Relaxed structures from a DFT study of interstitial Ar in Y3Al5O12 (Ia-3d)

They can include metastable forms and reference structures, such as a clean host or a free molecule. Learned potentials proposed many of the starting structures, and made any amorphous part.

A periodic cell (Al20ArO48Y12), relaxed in r2SCAN with forces of up to 0.35 eV/Å left:
81
Lattice="6.0052 6.0052 -6.0052 6.0052 6.0052 6.0052 6.0052 -6.0052 -6.0052" pbc="T T T"
Ar 11.209 1.428 -9.844
Al 10.415 -0.575 -8.776
O 13.255 2.52 -8.675
O 9.375 0.794 -8.188
Al 12.002 3.067 -7.541
O 8.48 3.381 -7.279
O 7.718 -0.377 -6.48
O 11.433 1.826 -6.419
O 12.584 4.262 -6.38
O 6.595 -4.158 -6.212
Al 9.063 -1.415 -6.028
Y 9.004 1.513 -6.018
Al 9.04 4.517 -6.038
Y 14.965 4.501 -6.048
O 6.614 1.927 -5.619
O 7.774 5.614 -5.465
O 10.26 -0.32 -5.373
O 13.757 6.402 -5.403
O 8.541 -2.566 -4.802
O 14.336 2.586 -4.819
O 9.642 3.396 -4.815
Y 6.359 -2.487 -4.552
Y 11.986 3.027 -4.507
Al 5.946 3.308 -4.514
O 6.389 -0.367 -4.189
O 12.373 0.664 -4.23
O 11.615 5.42 -4.226
O 5.676 5.179 -4.079
O 15.154 4.689 -3.727
O 8.717 1.228 -3.622
O 9.335 7.204 -3.649
O 4.775 2.506 -3.383
O 13.255 8.408 -3.359
O 7.316 3.505 -3.344
Y 10.526 -0.01 -3.025
Y 4.503 0.143 -3.007
Al 7.545 0.13 -2.952
Al 9.043 2.984 -3.005
Al 14.927 2.989 -3.049
Y 7.496 5.876 -2.991
Al 10.489 6.022 -3.019
Y 13.496 6.006 -3.003
Al 9.04 8.997 -2.989
O 4.805 -2.24 -2.684
O 10.793 2.379 -2.605
O 13.164 3.577 -2.592
O 8.634 -1.157 -2.405
O 9.39 4.791 -2.402
O 2.619 1.291 -2.349
O 6.375 0.66 -1.759
O 11.621 6.639 -1.8
O 5.728 5.314 -1.635
Y 11.999 8.915 -1.552
Y 6.09 2.983 -1.485
Al 11.965 2.986 -1.442
O 3.627 3.549 -1.313
O 9.552 8.591 -1.27
O 8.434 2.625 -1.221
O 4.207 -0.308 -0.613
O 7.799 6.369 -0.623
O 10.244 0.419 -0.45
O 11.378 4.29 -0.371
Al 5.987 0.029 0.014
Y 2.977 1.525 -0.001
Al 8.967 1.535 0.045
Y 9.021 4.54 -0.027
Al 6.04 6.033 0.027
Al 11.993 6.171 0.006
Al 8.984 7.513 -0.027
O 11.234 10.095 -0.003
Al 11.979 11.826 -0.047
O 5.37 1.823 0.376
O 6.668 4.221 0.428
O 10.228 6.435 0.605
O 9.387 2.756 1.231
Al 6.027 3.01 1.507
O 8.637 4.946 2.394
O 4.801 3.602 2.635
Al 8.949 3.236 2.948
Al 7.493 6.115 2.997
O 6.385 5.479 4.183

A periodic cell (Al20ArO48Y12, charge +2), relaxed in r2SCAN with forces of up to 0.47 eV/Å left:
81
Lattice="6.0052 6.0052 -6.0052 6.0052 6.0052 6.0052 6.0052 -6.0052 -6.0052" pbc="T T T"
Ar 11.269 0.706 -10.093
Al 9.005 3.006 -8.844
O 13.273 2.322 -8.685
Al 10.111 -0.619 -8.176
O 9.357 1.023 -8.166
Al 12.034 2.913 -7.545
O 9.694 -2.299 -7.307
O 8.428 3.373 -7.16
O 7.842 -0.362 -6.521
O 6.664 -4.257 -6.364
O 11.455 1.74 -6.374
O 12.612 4.166 -6.438
Al 6.058 0.038 -6.049
Al 9.035 4.511 -5.961
Y 15.031 4.455 -6.04
Al 12.026 5.95 -6.048
Al 9.024 -1.462 -5.884
Y 9.003 1.518 -5.934
O 6.614 1.804 -5.627
O 13.816 6.293 -5.521
O 10.295 -0.36 -5.413
O 7.786 5.666 -5.398
O 8.52 -2.689 -4.79
O 14.448 2.592 -4.833
O 9.658 3.391 -4.762
Y 6.275 -2.717 -4.532
Al 6.039 3.038 -4.503
Y 12.035 2.99 -4.528
O 11.666 5.384 -4.258
O 6.438 -0.547 -4.209
O 12.458 0.611 -4.239
O 8.695 1.2 -3.591
O 15.361 4.751 -3.629
O 9.431 7.17 -3.617
O 4.826 2.428 -3.356
O 7.283 3.621 -3.394
O 13.224 8.374 -3.3
Y 10.564 -0.039 -3.064
Y 13.51 6.05 -3.123
Y 4.556 0.023 -3.026
Al 7.563 0.011 -2.971
Al 9.073 2.985 -3.002
Al 10.573 5.973 -3.004
Al 9.083 8.947 -2.987
Y 7.637 5.933 -2.92
O 4.821 -2.523 -2.722
O 13.264 3.559 -2.674
O 10.835 2.363 -2.629
O 8.661 -1.259 -2.435
O 2.695 1.237 -2.384
O 9.443 4.77 -2.363
O 6.392 0.593 -1.797
O 11.699 6.627 -1.819
O 5.779 5.333 -1.748
Y 6.132 2.944 -1.495
Al 12.061 2.983 -1.518
Y 12.011 8.954 -1.499
O 8.395 2.611 -1.262
O 9.668 8.604 -1.227
O 10.291 0.285 -0.689
O 4.226 -0.382 -0.623
O 7.865 6.348 -0.62
O 11.605 4.296 -0.457
Al 9.034 1.418 -0.152
Y 3.057 1.476 -0.013
Y 9.034 4.478 0.023
Al 6.105 6.001 0.028
Al 9.075 7.471 -0.016
O 5.416 1.79 0.346
O 6.691 4.197 0.405
O 11.486 10.276 0.352
O 10.294 2.723 0.587
O 10.275 6.343 0.606
O 9.079 2.354 1.414
Al 6.045 2.981 1.509
O 8.735 4.767 2.415
O 4.821 3.586 2.626
Al 7.602 6.01 2.939
Al 8.995 8.976 2.916
O 6.47 5.33 4.09
Al 6.131 5.929 5.716

A periodic cell (Al20ArO48Y12, charge +4, atomic moments summing to 1.8 μB), relaxed in r2SCAN with forces of up to 0.29 eV/Å left:
81
Lattice="6.0052 6.0052 -6.0052 6.0052 6.0052 6.0052 6.0052 -6.0052 -6.0052" pbc="T T T"
Ar 11.033 1.046 -9.666
O 13.22 2.428 -8.667
Al 10.118 -0.867 -8.197
O 9.13 0.557 -7.823
Al 11.985 3.023 -7.534
O 8.443 3.401 -7.272
O 9.629 -2.331 -7.246
O 7.741 -0.397 -6.384
O 11.381 1.799 -6.423
O 12.586 4.258 -6.412
O 6.592 -4.037 -6.307
Y 14.873 4.528 -6.095
Al 9.004 4.561 -6.041
Y 9.005 1.58 -5.872
Al 9.046 -1.434 -5.824
O 6.63 1.82 -5.677
O 7.753 5.756 -5.475
O 13.796 6.437 -5.45
O 10.274 -0.32 -5.345
O 5.674 5.088 -4.924
O 14.346 2.639 -4.85
O 9.608 3.468 -4.794
O 8.441 -2.613 -4.74
Y 6.141 -2.633 -4.507
Y 11.969 3.031 -4.54
Al 6.054 2.799 -4.372
O 11.603 5.437 -4.28
O 6.385 -0.461 -4.215
O 12.369 0.695 -4.237
O 15.354 4.713 -3.697
O 8.664 1.253 -3.59
O 9.362 7.232 -3.617
O 7.268 3.572 -3.389
O 13.299 8.444 -3.382
O 4.777 2.41 -3.258
Y 13.476 6.048 -3.219
Al 14.902 2.971 -3.123
Y 10.511 0.012 -3.047
Y 4.498 0.111 -2.967
Al 7.533 0.059 -2.966
Al 9.055 3.041 -2.997
Al 10.516 6.037 -3.032
Al 9.033 9.002 -2.973
Y 7.551 5.977 -2.936
O 4.768 -2.323 -2.667
O 13.205 3.686 -2.668
O 10.81 2.436 -2.631
O 8.643 -1.187 -2.411
O 9.383 4.838 -2.397
O 2.585 1.325 -2.34
O 11.698 6.652 -1.852
O 6.391 0.643 -1.772
O 5.758 5.275 -1.734
Y 12.06 8.956 -1.578
Al 11.986 3.138 -1.526
Y 6.199 2.965 -1.435
O 8.46 2.674 -1.225
O 9.65 8.679 -1.225
O 4.185 -0.289 -0.634
O 10.289 0.409 -0.566
O 7.802 6.414 -0.645
O 11.383 4.344 -0.391
Al 12.126 0.269 -0.34
Al 5.968 0.027 -0.031
Y 3.07 1.59 0.018
Al 9.044 1.563 0.002
Y 9.027 4.58 -0.023
Al 6.057 6.045 0.025
Al 11.936 6.114 -0.048
Al 9.003 7.548 -0.041
O 5.386 1.841 0.372
O 6.68 4.251 0.415
O 11.254 9.961 0.427
O 10.236 6.474 0.601
O 9.538 2.75 1.226
Al 6.033 3.047 1.5
O 8.649 4.971 2.353
O 4.82 3.615 2.639
Al 8.954 3.31 2.928
Al 7.504 6.136 2.948
O 6.405 5.424 4.154

A periodic cell (Al20ArO48Y12, charge +1, atomic moments summing to 0.9 μB), relaxed in r2SCAN with forces of up to 0.24 eV/Å left:
81
Lattice="6.0052 6.0052 -6.0052 6.0052 6.0052 6.0052 6.0052 -6.0052 -6.0052" pbc="T T T"
Ar 11.265 1.093 -10.046
O 13.239 2.442 -8.684
Al 10.239 -0.68 -8.478
O 9.376 0.9 -8.202
Al 12.013 3.016 -7.529
O 9.677 -2.223 -7.407
O 8.444 3.4 -7.258
O 7.724 -0.323 -6.5
O 11.434 1.829 -6.369
O 12.591 4.264 -6.407
O 6.578 -4.181 -6.313
Al 9.01 -1.386 -5.982
Y 9.006 1.546 -6.007
Al 8.994 4.535 -6.015
Y 14.955 4.539 -6.043
O 6.569 1.915 -5.625
O 10.254 -0.315 -5.376
O 7.71 5.666 -5.43
O 13.759 6.44 -5.436
O 8.473 -2.59 -4.838
O 14.351 2.605 -4.836
O 9.633 3.426 -4.806
Y 6.22 -2.576 -4.526
Y 11.986 3.065 -4.517
Al 5.959 3.172 -4.46
O 6.38 -0.438 -4.196
O 12.395 0.685 -4.232
O 11.616 5.455 -4.244
O 15.12 4.747 -3.746
O 5.525 4.773 -3.651
O 8.702 1.221 -3.622
O 9.338 7.22 -3.643
O 4.745 2.371 -3.363
O 7.35 3.476 -3.351
O 13.247 8.427 -3.351
Y 10.507 -0.006 -3.078
Al 14.914 2.994 -3.096
Y 4.507 0.119 -2.996
Al 7.532 0.099 -2.971
Al 9.065 2.99 -3.004
Al 10.499 6.042 -3.018
Y 13.476 6.076 -3.039
Al 9.026 9.006 -2.991
Y 7.534 5.905 -2.943
O 4.811 -2.369 -2.686
O 10.795 2.397 -2.633
O 13.178 3.6 -2.614
O 8.622 -1.186 -2.433
O 9.399 4.811 -2.397
O 2.605 1.303 -2.334
O 6.38 0.659 -1.768
O 11.618 6.675 -1.805
O 5.776 5.412 -1.601
Y 6.123 2.994 -1.486
Al 11.97 3.025 -1.488
Y 11.998 8.997 -1.515
O 8.441 2.665 -1.219
O 9.606 8.665 -1.236
O 4.18 -0.308 -0.606
O 10.241 0.43 -0.588
O 7.839 6.393 -0.613
O 11.397 4.292 -0.385
Al 5.983 0.036 -0.009
Y 2.981 1.524 0.012
Al 8.989 1.548 0.005
Y 9.033 4.545 0.004
Al 11.991 6.152 -0.009
Al 9.028 7.532 -0.027
Al 6.076 6.067 0.063
O 11.366 10.296 0.195
O 5.344 1.856 0.344
O 6.681 4.234 0.436
O 10.239 6.424 0.604
O 9.489 2.711 1.232
Al 6.017 3.022 1.506
O 8.68 4.903 2.396
O 4.784 3.604 2.626
Al 7.535 6.1 2.946
Al 8.99 3.152 2.971
O 6.405 5.413 4.086
Al 6.043 5.984 5.722

A periodic cell (Al20ArO48Y12, charge +3, atomic moments summing to 0.9 μB), relaxed in r2SCAN with forces of up to 0.18 eV/Å left:
81
Lattice="6.0052 6.0052 -6.0052 6.0052 6.0052 6.0052 6.0052 -6.0052 -6.0052" pbc="T T T"
Ar 11.242 0.727 -10.088
Al 8.996 3.049 -8.861
O 13.272 2.319 -8.669
Al 10.117 -0.655 -8.198
O 9.317 0.956 -8.121
Al 12.029 2.92 -7.532
O 9.693 -2.309 -7.316
O 8.436 3.369 -7.166
O 7.76 -0.462 -6.548
O 11.428 1.749 -6.374
O 12.618 4.17 -6.428
O 6.672 -4.27 -6.341
Al 6.02 0.123 -6.015
Al 9.035 4.509 -5.961
Y 15.03 4.455 -6.038
Al 12.028 5.951 -6.045
Al 9.035 -1.497 -5.888
Y 9.009 1.532 -5.908
O 6.633 1.821 -5.624
O 13.826 6.319 -5.503
O 10.252 -0.356 -5.419
O 7.788 5.658 -5.388
O 8.53 -2.702 -4.781
O 14.444 2.575 -4.841
O 9.653 3.388 -4.756
Y 6.318 -2.72 -4.483
Y 12.031 2.994 -4.535
Al 6.044 3.052 -4.496
O 11.657 5.384 -4.255
O 6.431 -0.533 -4.215
O 12.432 0.609 -4.242
O 15.362 4.733 -3.65
O 8.689 1.206 -3.588
O 9.428 7.163 -3.604
O 4.828 2.412 -3.37
O 7.287 3.628 -3.385
O 13.263 8.386 -3.332
Y 10.547 -0.046 -3.058
Y 13.506 6.038 -3.144
Y 4.554 0.019 -3.011
Al 7.56 0.013 -2.967
Al 9.073 2.99 -2.987
Al 10.576 5.974 -2.99
Al 9.094 8.94 -2.972
Y 7.643 5.919 -2.918
O 4.814 -2.527 -2.719
O 13.274 3.542 -2.69
O 10.836 2.362 -2.616
O 8.656 -1.264 -2.438
O 2.693 1.238 -2.38
O 9.462 4.766 -2.319
O 6.392 0.591 -1.792
O 5.775 5.33 -1.753
O 11.708 6.64 -1.809
Y 6.12 2.932 -1.506
Al 12.113 2.903 -1.549
Y 12.027 8.972 -1.508
O 8.384 2.621 -1.254
O 9.681 8.602 -1.221
O 10.294 0.292 -0.688
O 4.227 -0.388 -0.625
O 7.835 6.357 -0.616
O 11.802 4.319 -0.492
Al 9.041 1.425 -0.164
Y 3.063 1.464 0.001
Y 8.899 4.492 0.048
Al 6.068 6.016 0.019
Al 9.068 7.465 -0.028
O 5.411 1.782 0.348
O 6.65 4.204 0.405
O 11.489 10.277 0.352
O 10.37 2.796 0.518
O 10.259 6.301 0.578
O 9.17 2.459 1.341
Al 6.038 2.972 1.507
O 8.719 4.788 2.417
O 4.828 3.579 2.633
Al 7.585 6.029 2.939
Al 9 8.961 2.895
O 6.466 5.337 4.093
Al 6.134 5.919 5.722

A periodic cell (Al20ArO48Y12, charge +4, atomic moments summing to 1.8 μB), relaxed in r2SCAN with forces of up to 0.16 eV/Å left:
81
Lattice="6.0052 6.0052 -6.0052 6.0052 6.0052 6.0052 6.0052 -6.0052 -6.0052" pbc="T T T"
O 11.708 0.629 -10.278
Al 10.505 -0.01 -9.231
O 9.444 1.276 -8.663
O 12.945 2.057 -8.234
O 11.387 -0.61 -7.8
Al 11.693 3.067 -7.363
O 8.474 -0.121 -7.203
O 8.426 3.3 -7.184
Al 9.908 -1.1 -6.869
O 6.654 -4.187 -6.352
O 12.571 4.195 -6.377
O 11.276 1.8 -6.258
Al 9 4.475 -5.983
Y 15.03 4.476 -5.97
Al 11.986 5.961 -6.011
Al 12.064 0.076 -5.87
Y 8.969 1.518 -5.77
O 6.606 1.716 -5.643
O 13.78 6.34 -5.45
O 7.817 5.633 -5.397
O 10.334 -0.361 -5.342
Ar 8.255 -2.06 -5.214
O 14.352 2.628 -4.78
O 9.599 3.406 -4.722
Y 5.677 -3.052 -4.595
Al 6 2.971 -4.521
Y 12.022 3.034 -4.434
O 6.347 -0.55 -4.275
O 12.417 0.648 -4.157
O 11.586 5.394 -4.229
O 15.39 4.754 -3.688
O 9.331 7.261 -3.574
O 8.646 1.183 -3.543
O 4.797 2.319 -3.437
O 7.214 3.591 -3.378
O 13.205 8.413 -3.39
Y 13.472 6.04 -3.162
O 7.454 -3.018 -3.111
Y 7.506 5.849 -3.058
Y 4.477 -0.007 -3.03
Al 7.481 -0.033 -3.009
Y 10.563 0.031 -2.975
Al 9.046 3.01 -2.96
Al 10.498 6.001 -2.983
Al 9.317 8.926 -2.806
O 4.713 -2.376 -2.672
O 10.812 2.403 -2.596
O 13.277 3.638 -2.601
O 8.657 -1.269 -2.401
O 2.648 1.203 -2.38
O 9.361 4.801 -2.364
O 6.36 0.54 -1.791
O 11.66 6.576 -1.765
Y 6.079 2.806 -1.556
Al 12.055 3.025 -1.5
Y 12.12 9.003 -1.476
O 3.768 3.25 -1.305
O 8.395 2.611 -1.238
O 9.646 8.582 -1.125
O 4.203 -0.423 -0.64
O 10.235 0.348 -0.604
O 7.713 6.35 -0.604
O 11.409 4.247 -0.378
Y 3.055 1.415 -0.109
Al 8.978 1.458 -0.06
Al 0.044 -0.011 -0.034
Y 8.884 4.486 -0.02
Al 11.758 6.065 0.035
Al 8.905 7.482 0.041
O 6.564 4.199 0.294
O 5.382 1.736 0.377
O 11.445 10.216 0.369
O 10.089 6.339 0.628
O 9.517 2.607 1.187
Al 6.007 2.99 1.456
O 8.591 4.782 2.384
O 4.827 3.603 2.626
Al 8.91 3.068 3
Al 7.52 6.006 3.037
Al 9.02 8.961 2.957
O 6.4 5.379 4.234

A periodic cell (Al20ArO48Y12, charge +3, atomic moments summing to 0.9 μB), relaxed in r2SCAN with forces of up to 0.42 eV/Å left:
81
Lattice="6.0052 6.0052 -6.0052 6.0052 6.0052 6.0052 6.0052 -6.0052 -6.0052" pbc="T T T"
O 11.68 0.59 -10.218
Al 10.537 0.004 -9.021
Al 9.068 2.936 -9.002
O 13.228 2.339 -8.617
O 9.418 1.198 -8.385
Al 12.026 2.983 -7.494
O 8.455 3.329 -7.213
O 7.812 -0.408 -6.603
O 12.62 4.251 -6.432
O 6.792 -4.334 -6.262
O 11.444 1.794 -6.31
Al 11.939 -0.024 -6.08
Al 9.01 -1.559 -6
Al 6.236 0.164 -5.971
Y 9.097 1.485 -5.999
Al 9.03 4.456 -5.991
Y 15.04 4.525 -6.042
Al 6.037 5.925 -5.964
O 6.663 1.837 -5.581
O 10.215 -0.405 -5.417
O 13.83 6.377 -5.427
O 7.827 5.547 -5.339
O 14.302 2.718 -4.811
O 8.416 -2.658 -4.75
O 9.627 3.332 -4.736
Y 6.073 -3.105 -4.454
Al 5.926 3.006 -4.487
Y 11.993 3.219 -4.535
O 6.417 -0.6 -4.249
O 11.655 5.429 -4.213
O 15.439 4.821 -3.663
O 8.703 1.219 -3.562
O 9.392 7.191 -3.555
O 13.267 8.393 -3.381
O 4.741 2.397 -3.331
O 7.114 3.606 -3.348
Al 8.789 3.021 -3.072
Al 15.087 3.11 -3.087
Y 10.495 -0.189 -3.037
Al 7.535 0.002 -2.996
Y 7.514 5.96 -2.998
Al 10.529 5.988 -2.952
Y 13.561 6.02 -3.038
Al 9.007 8.972 -2.966
Y 4.543 -0.098 -2.926
O 11.487 1.781 -2.895
O 13.353 3.638 -2.659
O 4.836 -2.438 -2.646
O 9.369 4.717 -2.47
O 8.619 -1.253 -2.391
O 2.394 1.194 -2.394
Al 12.921 2.117 -1.913
O 6.381 0.619 -1.809
O 5.614 5.368 -1.792
O 11.728 6.598 -1.777
Y 5.911 2.968 -1.49
Y 12.043 8.981 -1.484
O 8.432 2.604 -1.249
O 3.575 3.28 -1.198
O 9.591 8.606 -1.209
Ar 11.263 3.729 -0.996
O 4.229 -0.403 -0.616
O 10.292 0.362 -0.64
O 7.75 6.328 -0.628
Al 6.053 0.008 -0.027
Al 9.072 1.469 -0.033
Al 8.801 7.587 -0.035
Y 8.704 4.389 0.078
Y 3.107 1.42 0.181
O 10.475 5.659 0.211
O 5.415 1.74 0.379
O 6.518 4.175 0.389
O 11.373 10.195 0.364
O 9.98 6.778 1.031
O 9.68 2.604 1.184
Al 5.995 2.923 1.531
O 6.464 6.296 1.719
O 8.714 4.688 2.398
O 4.796 3.529 2.66
Al 7.533 5.759 3.017
O 6.401 5.298 4.25

A periodic cell (Al20ArO48Y12, charge +3, atomic moments summing to 0.8 μB), relaxed in r2SCAN with forces of up to 0.31 eV/Å left:
81
Lattice="6.0052 6.0052 -6.0052 6.0052 6.0052 6.0052 6.0052 -6.0052 -6.0052" pbc="T T T"
O 11.754 0.583 -10.182
Al 10.55 0.068 -8.973
Al 8.96 3.063 -8.864
O 13.278 2.417 -8.601
O 9.398 1.262 -8.37
Al 12.058 3.005 -7.467
O 8.374 3.415 -7.143
O 7.796 -0.339 -6.574
O 11.437 1.789 -6.354
O 6.729 -4.222 -6.315
O 12.633 4.21 -6.313
Al 9.011 -1.477 -6
Y 9.047 1.528 -6.032
Al 9.115 4.494 -5.968
Al 6.34 5.948 -5.889
Al 11.903 5.877 -5.789
Y 15.039 4.404 -5.677
O 6.578 1.796 -5.588
O 10.254 -0.361 -5.429
O 13.689 6.307 -5.36
O 7.972 5.636 -5.316
O 9.703 3.375 -4.768
O 8.466 -2.597 -4.737
O 14.414 2.57 -4.718
Y 6.149 -2.946 -4.478
Al 6.005 3.04 -4.485
Y 12.018 2.959 -4.445
O 6.272 -0.629 -4.302
O 12.437 0.617 -4.209
O 11.619 5.337 -4.099
O 8.694 1.277 -3.708
O 9.43 7.204 -3.562
O 15.412 4.823 -3.52
Al 7.43 0.167 -3.366
O 4.779 2.426 -3.36
O 7.222 3.657 -3.382
O 13.249 8.419 -3.325
Y 10.573 -0.035 -3.235
Y 4.466 -0.001 -3.007
Al 9.031 3.052 -3.022
Al 9.072 8.909 -2.984
Al 2.997 2.979 -2.919
Y 7.547 6.012 -2.928
Al 10.513 5.976 -2.91
Y 13.525 6.039 -2.931
O 8.48 -1.185 -2.727
O 10.806 2.328 -2.575
O 13.258 3.603 -2.61
O 4.81 -2.319 -2.549
O 2.661 1.224 -2.305
O 9.383 4.769 -2.336
O 6.555 0.687 -1.907
O 5.649 5.437 -1.756
O 11.64 6.66 -1.754
O 9.019 -0.378 -1.597
Al 12.062 2.975 -1.481
Y 5.912 3.185 -1.515
Y 11.99 9.027 -1.461
O 8.289 2.679 -1.251
O 3.619 3.39 -1.178
O 9.583 8.727 -1.16
Al 7.955 1.042 -0.893
O 4.289 -0.363 -0.599
O 7.812 6.364 -0.607
O 11.421 4.192 -0.398
Ar 10.167 1.125 -0.088
Y 3.097 1.534 0.046
Y 9.004 4.46 0.037
Al 6.055 6.032 0.002
Al 11.957 6.001 -0.036
Al 9.005 7.494 0.01
O 5.478 1.764 0.348
O 6.618 4.24 0.406
O 11.423 10.322 0.401
O 10.192 6.347 0.597
O 9.865 2.934 1.542
Al 6.05 2.99 1.514
O 8.6 4.827 2.519
O 4.809 3.596 2.656
Al 7.498 6.06 3.091
O 6.293 5.513 4.299

A periodic cell (Al20ArO48Y12, charge +2), relaxed in r2SCAN with forces of up to 0.37 eV/Å left:
81
Lattice="6.0052 6.0052 -6.0052 6.0052 6.0052 6.0052 6.0052 -6.0052 -6.0052" pbc="T T T"
O 11.599 0.614 -10.259
Al 10.458 -0.002 -9.064
Al 8.935 2.95 -8.925
O 13.235 2.376 -8.596
O 9.316 1.163 -8.378
Al 11.954 2.97 -7.532
O 8.341 3.294 -7.185
O 7.863 -0.334 -6.581
O 6.661 -4.283 -6.381
O 11.348 1.778 -6.379
O 12.521 4.209 -6.368
Y 15.126 4.352 -6.065
Al 11.665 5.86 -6.088
Al 9.033 -1.528 -6.019
Al 5.99 -0.01 -5.981
Al 11.929 -0.003 -6.041
Y 9.005 1.467 -5.968
Al 8.89 4.433 -5.974
Al 6.009 5.949 -6.001
O 6.578 1.744 -5.629
O 10.216 -0.396 -5.384
O 7.737 5.585 -5.361
O 14.398 2.579 -4.853
O 8.463 -2.656 -4.792
O 9.602 3.352 -4.753
Y 6.222 -2.916 -4.488
Al 5.957 2.959 -4.527
Y 11.983 2.973 -4.533
O 6.385 -0.586 -4.194
O 12.337 0.61 -4.212
O 11.619 5.384 -4.233
O 15.33 4.78 -3.69
O 9.34 7.182 -3.623
O 8.654 1.195 -3.547
O 4.75 2.346 -3.41
O 7.139 3.607 -3.412
O 13.149 8.305 -3.364
Y 10.504 -0.172 -3.077
Y 4.454 -0.069 -3.083
Al 8.87 3.064 -3.062
Y 7.444 5.998 -3.017
Al 10.469 5.977 -2.995
Al 9.007 8.939 -2.993
Al 7.487 -0.009 -2.945
Y 13.475 5.88 -2.756
O 4.747 -2.475 -2.708
O 13.245 3.541 -2.748
O 8.604 -1.268 -2.367
O 2.614 1.189 -2.438
O 9.321 4.774 -2.4
O 10.734 2.354 -2.335
O 6.279 0.525 -1.755
O 5.565 5.38 -1.814
O 11.593 6.591 -1.769
Y 5.918 2.965 -1.534
Al 12.198 2.983 -1.495
Y 12.007 8.937 -1.511
O 8.301 2.65 -1.305
O 3.554 3.347 -1.258
O 9.629 8.551 -1.226
Al 9.791 1.896 -0.823
O 4.037 -0.465 -0.683
O 10.239 0.257 -0.67
O 7.697 6.361 -0.613
O 11.818 4.269 -0.455
Y 2.944 1.455 -0.035
Al 8.984 7.421 -0.031
Y 8.696 4.492 0.078
O 5.313 1.699 0.342
O 11.375 10.173 0.344
O 6.475 4.166 0.371
O 10.283 3 0.505
Ar 7.795 0.555 0.556
O 10.158 6.244 0.582
O 9.13 2.438 1.269
Al 5.927 2.908 1.499
O 8.562 4.731 2.422
O 4.756 3.552 2.645
Al 9.006 8.955 2.931
Al 7.467 5.988 3.011
O 6.364 5.341 4.211

A periodic cell (Al20ArO48Y12, charge +1, atomic moments summing to 0.9 μB), relaxed in r2SCAN with forces of up to 0.21 eV/Å left:
81
Lattice="6.0052 6.0052 -6.0052 6.0052 6.0052 6.0052 6.0052 -6.0052 -6.0052" pbc="T T T"
Ar 11.253 0.721 -10.105
Al 8.998 3.014 -8.878
O 13.254 2.31 -8.701
Al 10.094 -0.625 -8.161
O 9.379 1.034 -8.18
Al 12.031 2.919 -7.557
O 9.676 -2.298 -7.293
O 8.452 3.376 -7.168
O 7.896 -0.289 -6.52
O 6.745 -4.307 -6.401
O 11.467 1.741 -6.376
O 12.605 4.165 -6.435
Al 6.094 0.082 -6.039
Al 9.04 4.51 -5.96
Y 15.013 4.462 -6.04
Al 12.038 5.958 -6.042
Al 9.009 -1.449 -5.873
Y 9.043 1.535 -5.947
O 6.619 1.829 -5.613
O 13.836 6.298 -5.523
O 10.306 -0.367 -5.409
O 7.788 5.643 -5.381
O 8.487 -2.683 -4.792
O 14.447 2.58 -4.826
O 9.66 3.397 -4.753
Y 6.211 -2.726 -4.592
Al 6.035 3.049 -4.483
Y 12.041 2.99 -4.501
O 6.442 -0.541 -4.204
O 12.457 0.612 -4.229
O 11.674 5.394 -4.248
O 8.685 1.193 -3.609
O 15.33 4.748 -3.609
O 9.427 7.162 -3.607
O 7.282 3.629 -3.384
O 4.821 2.441 -3.341
O 13.156 8.395 -3.247
Y 10.554 -0.041 -3.053
Al 14.968 2.968 -3.069
Y 13.515 6.1 -3.135
Y 4.556 0.03 -3.026
Al 7.558 0.013 -2.963
Al 9.061 2.972 -2.991
Al 10.58 5.971 -2.984
Al 9.05 8.946 -2.991
Y 7.639 5.919 -2.899
O 4.821 -2.506 -2.738
O 10.815 2.337 -2.651
O 13.225 3.502 -2.65
O 8.639 -1.266 -2.431
O 2.711 1.23 -2.38
O 9.461 4.755 -2.349
O 6.38 0.589 -1.794
O 11.697 6.667 -1.815
O 5.768 5.33 -1.747
Y 6.14 2.938 -1.479
Al 11.976 2.954 -1.457
Y 11.979 8.966 -1.48
O 8.354 2.574 -1.281
O 9.643 8.596 -1.223
O 10.291 0.219 -0.714
O 4.23 -0.378 -0.608
O 7.872 6.315 -0.61
O 11.764 4.395 -0.49
Al 9.119 1.47 -0.102
Y 3.04 1.476 -0.009
Al 6.116 5.991 0.037
Al 9.071 7.448 -0.007
Y 9.077 4.388 0.068
O 10.5 2.648 0.158
O 5.417 1.789 0.361
O 6.681 4.194 0.416
O 11.48 10.279 0.376
O 10.288 6.339 0.615
O 8.951 2.41 1.427
Al 6.027 2.99 1.522
O 8.734 4.791 2.425
O 4.786 3.591 2.625
Al 7.599 6.021 2.952
O 6.475 5.309 4.091
Al 6.136 5.918 5.716
